First-principles data

Crystal	Symmetry	System	Functional	Result	measured
monoclinic TaNbAsP	Pc	-	PBE	shortest Ta–neighbor distance in the first coordination shell 2.566 Å; first-shell Ta bond distance (max.) 2.611 Å	-
TiRuO4	P21/c	at 2.5 GPa	PBEsol	total magnetic moment per atom 0.1 μB per atom	-
LaPd2Si	R-3m	-	PW91	near-Fermi-level density of states (DOS, window half-width ≈ 0.2 eV) 0.517 states/eV per atom; ⟨vF⟩ 5.710 10⁵ m/s	-
orthorhombic CrSb2	Pnn2	-	PBEsol	cell volume per atom 22 Å3/atom	CrSb2 (Pnnm): volume 22.59 Å³/atom (diffraction)